First-principles data

Q: What does SevenNet-0 (machine-learned potential) give for Rb2IrF6 (P-3m1)?
A: The volume is 18 Å³ per atom.
Experimentally, it has a volume of 16.45 Å³/atom (296 K, diffraction).

Task: estimate the DFT-PBE result for BaSrHf2O6 (P4/mmm) (+1% uniaxial strain along [110]) (remark: doubtful: the cells may differ in a second way, such as a distortion that only some of them made, so their differences needn't come from the stated change).
Answer: volume 15 Å³ per atom

Task: estimate the DFT-PBE result for Ba3Mn4Si16 (I4/mmm).
Answer: volume 18 Å³ per atom

Task: estimate the MACE-MPA-0+D3(BJ) (machine-learned potential) result for Ga2TeSe (P3m1) (uniaxial strain ε = -0.8% along [11-20]).
Answer: volume 27 Å³ per atom

Task: estimate the DFT-PBE result for ferroelectric lithium metatantalate (R3c) (ε_biax = -0.5% in the (0001) plane).
Answer: volume 11 Å³ per atom
When unstrained LiTaO3 (R3c) is measured, the volume is 10.57 Å³/atom (293 K, diffraction).

Task: estimate the MACE-MPA-0 (machine-learned potential) result for MgZnGeO4 (Imma) (uniaxial strain ε = +1% along [100]).
Answer: volume 11 Å³ per atom

Q: What does WC give for CaCu3Zn2 (Cmmm) (-2% biaxial strain in the (010) plane)?
A: The volume is 15 Å³ per atom.

Task: estimate the DFT-PBE result for LaTiAl2O6 (P-3m1).
Answer: volume 12 Å³ per atom